{"formula": "rhombohedral Al₂TeSe", "sg": "R3m", "xc": "r2SCAN+D3(BJ)", "cell volume per atom [A^3/atom]": 28.0}
{"formula": "rhombohedral Cr2S3", "sg": "R-3", "xc": "PET-OMat-S (machine-learned potential)", "remark": "not the ground state", "cell volume per atom [A^3/atom]": 17.1}
{"formula": "ZrNbCN", "sg": "R3m", "case": "+1% uniaxial strain along [11-20]", "xc": "GGA-PBEsol", "cell volume per atom [A^3/atom]": 11.5}
{"formula": "layered lithium cobaltate", "case": "(0001) in-plane biaxial strain of +2%", "xc": "GGA-PBE", "cell volume per atom [A^3/atom]": 8.4, "lab value": "unstrained LiCoO2 (R-3m): volume = 8.06 Å³/atom (diffraction)"}
{"formula": "monoclinic Hf₅C₂N₃", "sg": "C2/m", "case": "(001) in-plane biaxial strain of -4.5%", "xc": "MACE-MPA-0 (machine-learned potential)", "cell volume per atom [A^3/atom]": 11.2}
{"formula": "rhombohedral WZrSiN", "sg": "R3m", "xc": "PET-OMat-S (machine-learned potential)", "cell volume per atom [A^3/atom]": 14.5}
{"formula": "hexagonal AgCs₅Te₃", "sg": "P6̄2m", "xc": "GGA-PBE", "cell volume per atom [A^3/atom]": 56.7}
{"formula": "zinc-blende cadmium(II) sulfide", "sg": "F4̄3m", "xc": "DFT-LDA", "cell volume per atom [A^3/atom]": 23.8, "lab value": "volume = 24.81 Å³/atom (diffraction)"}
{"formula": "monoclinic Pt₄SiGe₃", "sg": "Pm", "case": "(100) in-plane biaxial strain of +3%", "xc": "optB88-vdW", "cell volume per atom [A^3/atom]": 17.4}
{"formula": "tetragonal Sn₃C₂Ge", "sg": "I4̄m2", "xc": "GGA-PBE", "cell volume per atom [A^3/atom]": 20.2}
{"formula": "monoclinic CoFeB₂", "sg": "P2₁/m", "case": "ε_[001] = +3%, uniaxial", "xc": "GGA-PBEsol", "cell volume per atom [A^3/atom]": 7.8}
{"formula": "ScBiFe2O6", "sg": "R3", "case": "spins ferromagnetic", "xc": "GGA-PBEsol", "cell volume per atom [A^3/atom]": 11.0}